HSE06@PBE gives a sheet of α-GeSe in Pnma (3 layers) an electron affinity (EA) of 3.43 eV. In experiments on GeSe (Pnma), the electron affinity is 4.27 eV (ionisation energy less the band gap).
PBE+D3(BJ) gives a (11$\bar{2}$0)-oriented ordered ZnSe$_{0.5}$Te$_{0.5}$ surface in P3m1 (4.2 Å thin film) an electron affinity (EA) of 3.14 eV.
rSCAN predicts that an isolated sheet of 2H-WTe$_2$ (2L) has an electron affinity (EA) of 3.69 eV.
PBE predicts that a (10$\bar{1}$0)-oriented w-BN surface (4.4 Å thin film) has an electron affinity (EA) of 1.23 eV. As measured, BN (cubic, F-43m) has an electron affinity of -0.3 eV.
PBE+D3 gives a sheet of rhombohedral Sb2Se3 in R-3m (3 layers) an electron affinity (EA) of 4.86 eV. Experiment gives Sb2Se3 (Pnma) an electron affinity of 4.15 eV.
LDA predicts that a (010)-oriented Ga$_3$PAs$_2$ surface in Imm2 (5.9 Å thin film) has an electron affinity (EA) of 4.99 eV.
revPBE gives a sheet of Sb2Se2Te (under +1.5% of biaxial strain in its plane) (remark: doubtful) an electron affinity (EA) of 4.40 eV.
PBE gives a (001)-oriented monoclinic Ga$_2$O$_3$ surface (17.1 Å thin film) an electron affinity (EA) of 5.80 eV. When Ga2O3 (C2/m) is measured, the electron affinity is 4 eV (approximate).
r2SCAN gives the (100) surface of B3Al2As5 in C2 (16.5 Å film) an electron affinity (EA) of 3.70 eV.
PBE0 predicts that the (11-20) surface of In3GaN4 in R3m (8.6 Å film) has an electron affinity (EA) of 4.13 eV.
HSE06@PBE gives the (11-20) surface of Al3As2Sb in P3m1 (4.2 Å film) an electron affinity (EA) of 3.40 eV.
PBEsol predicts that a (100)-oriented LaSi$_2$NbO$_8$ surface in I$\bar{4}$m2 (6.9 Å thin film) has an electron affinity (EA) of 4.61 eV.
PBEsol gives the (010) surface of fergusonite YNbO4 in C2/c (5.5 Å film) an electron affinity (EA) of 3.08 eV.
r2SCAN predicts that the (11-20) surface of R8 Si in R-3 (7.0 Å film, hydrogen-capped) has an electron affinity (EA) of 3.48 eV.
LDA gives a (11$\bar{2}$0)-oriented wurtzite InAs surface (4.4 Å thin film) an electron affinity (EA) of 3.68 eV. Experiment gives InAs (zincblende, F-43m) an electron affinity of 4.92 eV (298 K).
PBEsol predicts that a (11$\bar{2}$0)-oriented ordered Ga$_{0.5}$Al$_{0.5}$P surface in R3m (7.8 Å thin film) has an electron affinity (EA) of 4.32 eV.
HSE06@PBE gives the (010) surface of In2AlP3 in Cc (7.0 Å film) an electron affinity (EA) of 3.54 eV.
HSE06 predicts that an isolated sheet of SnSb$_2$S$_2$Te$_2$ (in-plane strain ε$_{xx}$ = ε$_{yy}$ = -0.5%) (remark: doubtful) has an electron affinity (EA) of 4.00 eV.
PBEsol predicts that the (001) surface of high-temperature clinoenstatite (MgSiO3) in C2/c (9.9 Å film) has an electron affinity (EA) of 3.36 eV.
PBEsol gives a (010)-oriented monoclinic Ga$_2$S$_3$ surface (12.8 Å thin film) an electron affinity (EA) of 4.25 eV.
r2SCAN gives an isolated sheet of ordered Hf$_{0.5}$Zr$_{0.5}$SSe in Cm (2L) (remark: doubtful) an electron affinity (EA) of 5.21 eV.
rev-vdW-DF2 predicts that an isolated sheet of ordered InTe$_{0.25}$Se$_{0.25}$S$_{0.5}$ in Cm (2L) (remark: doubtful) has an electron affinity (EA) of 4.63 eV.
RPBE gives a (100)-oriented PbSbO$_2$Br surface in I4mm (5.9 Å thin film) an electron affinity (EA) of 4.07 eV.
rev-vdW-DF2 predicts that an isolated sheet of SnZnSSe in R3m (1-layer slab) (remark: doubtful) has an electron affinity (EA) of 4.10 eV.